Co3PdSi4 (R3, No. 146), at 16 GPa; PET-OMat-S (machine-learned potential); cell volume per atom: 10.9 Å3/atom
cadmium diarsenide (I4_122, No. 98), +2% biaxial strain in the (001) plane; PBEsol; cell volume per atom: 25.3 Å3/atom
Hg2Ge (Fm-3m, No. 225); r2SCAN; cell volume per atom: 24.6 Å3/atom
B8 magnesium telluride; r2SCAN; cell volume per atom: 26.3 Å3/atom [experiment: MgTe (P63mc): volume = 32.42 Å³/atom (diffraction)]
In2MnZrTe4 (I-42m, No. 121); PET-OMat-S (machine-learned potential); cell volume per atom: 32.7 Å3/atom
Bi4As (I4/mmm, No. 139); MACE-MPA-0 (machine-learned potential) (remark: doubtful: it relaxed to a cell whose proportions differ from the given one's by over 8%); cell volume per atom: 29.5 Å3/atom
NaAg4Br5 (C2/m, No. 12); GFN1-xTB (tight binding); cell volume per atom: 24.7 Å3/atom
HfRuTi2O8 (P422); PET-OMat-S (machine-learned potential); cell volume per atom: 10.1 Å3/atom